Computed values

* VP2 in C2/m, #12: r2SCAN formation energy per atom -0.66 eV per atom
* Mg2Si in Fm-3m, #225: AFQMC on the volume (with the RPA's size correction) B0 (AFQMC) 58.4 GPa, AFQMC equilibrium volume 21.13 Å³ per atom, relative AFQMC correction to the equilibrium volume -0.4 %; vs lab value: bulk modulus 57 GPa, volume 21.22 Å³/atom (diffraction)
* LiMnO4·3H2O in P63mc, #186: r2SCAN shear modulus G 14 GPa, elastic modulus 35 GPa
* Th2Cu2Pb in Cmmm, #65: r2SCAN ρ_calc 11.27 g cm⁻³, E_compound − E_competing phases 7 meV per atom, cohesive energy 4.81 eV per atom, DOS at the Fermi level 0.79 per eV per atom
* cubic spinel Cd2GeO4: r2SCAN formation energy per atom -1.50 eV per atom
* Ga2SnTe in I-42d, #122: AFQMC on the volume (with the RPA's size correction) B0 (AFQMC) 56.1 GPa, AFQMC equilibrium volume 29.35 Å³ per atom, relative AFQMC correction to the equilibrium volume -2.0 %
* CrO(PO4) in P4/n, #85: r²SCAN+U+rVV10 formation energy per atom -2.07 eV per atom
* β-La: derived from VASP (r²SCAN) and from the RPA on formation and cohesion (on r²SCAN's orbitals) absolute deviation of the functional's formation energy E_f from the RPA value 0.012 eV per atom
* Ca2NdNbO6 in Pc: derived from HSE06 under pressure (with r²SCAN's cells and pressures) (remark: 4f levels left out) decrease in the HSE06 gap difference (minimum direct minus fundamental) at 1% larger cell volume -3.4 meV
* AlS in R3m, #160: HSE06 calculated Eg^dir 3.34 eV
* cubic spinel CdV2O4, (111) facet: r2SCAN surface formation energy 1.41 J/m²
* alpha-AlPO4: HSE06 calculated band gap Eg 7.71 eV; vs lab value: AlPO4 (phase not stated): optical gap 8.1 eV